Simulation summary

Formula; Space group; Case; experiment; Method; Remark; Volume per atom [A^3/atom]
NbTi2SSe5; P3m1; +1% biaxial strain in the (0001) plane; -; rev-vdW-DF2; -; 21.5
ordered Mg0.25Hg0.75Te0.25Se0.75; Cm, monoclinic; -; -; PBEsol; -; 29.7
C6H9N3S2; P21, monoclinic; at 0.5 GPa; -; r2SCAN+D3(BJ); -; 10.6
Sr2MnWO6; P21/c; +2.4% biaxial strain in the (100) plane; unstrained Sr2MnWO6 (P21/c): volume = 12.92 Å³/atom (diffraction); r²SCAN; not the ground state; 13.3
barium copper tin sulfide; I222, orthorhombic; at 2 GPa; -; PBEsol; -; 21.9
helium; Fm-3m, cubic; at 4 GPa; -; rVV10; doubtful: two programs disagree under rVV10; 8.5
C2H4N2S2; P21/c, monoclinic; -; -; rVV10; -; 12.2
MnZn6O8; Fm-3m, cubic; -; -; r²SCAN; -; 10.2
C4H10N2O4; P212121; at 4 GPa; C4H10N2O4 (P212121) at ambient pressure: volume = 8.11 Å³/atom (diffraction); LDA; -; 6.7
Ba2In7Sn; P-4m2; at 2 GPa; -; r²SCAN; -; 29.3
Al3Cu2Ru; P-3m1, trigonal; -; -; PBEsol; -; 13.0
CdPb3S4; P4/mmm, tetragonal; P4/mmm order; -; MACE-MPA-0 (machine-learned potential); -; 25.8
Fe2P-type dipalladium silicide; -; -; volume = 13.94 Å³/atom (diffraction); HISS; -; 13.9
krypton; Fm-3m, cubic; -; -; BEEF-vdW; -; 51.6
Ni9PdCo2; P4/mmm, tetragonal; -; -; PBEsol; -; 10.8
ZnCd5Se4Te2; P3m1, trigonal; -; -; PBEsol; -; 29.2
CuCoY4S2; Amm2, orthorhombic; -1.5% biaxial strain in the (001) plane; -; r²SCAN; -; 20.7
Al2NiAg2Ru3; P4/mmm, tetragonal; -; -; PET-OMat-S (machine-learned potential); -; 14.5
Ga5Cu2Ti; I4/mmm, tetragonal; +0.5% biaxial strain in the (001) plane; -; PBEsol; -; 14.4
AlTa2C MAX phase; -; at 10 GPa; -; CHGNet 0.3.0 (machine-learned potential); -; 13.7
Al4Zr2Y; I4/mmm, tetragonal; -; -; r²SCAN; -; 20.6
Cd3BeTe4; P-4m2, tetragonal; -; -; PBEsol; -; 30.9
RuAgNaCl6; P312, trigonal; -; -; r²SCAN; -; 24.2
Ba3Cr2O8; R-3m; -; volume = 15.74 Å³/atom (diffraction); r²SCAN; -; 15.7
GaAlSSe2; Pmm2, orthorhombic; -; -; PBEsol; -; 27.1
ZrIn4Te4; P-1, triclinic; +2% uniaxial strain along [001]; -; PET-OMAD-S+D3(BJ) (machine-learned potential); -; 27.9
MoPtSe4; C2/m, monoclinic; -; -; GFN1-xTB (tight binding); doubtful: it relaxed to a cell whose proportions differ from the given one's by over 8%; 19.6
ZrBi12O20 sillenite; -; -; -; r²SCAN; -; 16.4
Al4PdAg3Mg2; P1, triclinic; +2.4% uniaxial strain along [100]; -; PET-MAD-S 1.6 (machine-learned potential); -; 17.2
hcp aluminium; P63/mmc, hexagonal; +0.8% uniaxial strain along [0001]; unstrained Al (Fm-3m): volume = 16.41 Å³/atom (diffraction); PBEsol; doubtful: the k-mesh, or the interpolation on it, may be too coarse; 16.4
Fe3B2; P4/mbm, tetragonal; -; -; PET-OMat-S (machine-learned potential); -; 8.7
tristrontium tungstate; Fm-3m, cubic; -; -; r²SCAN; -; 15.5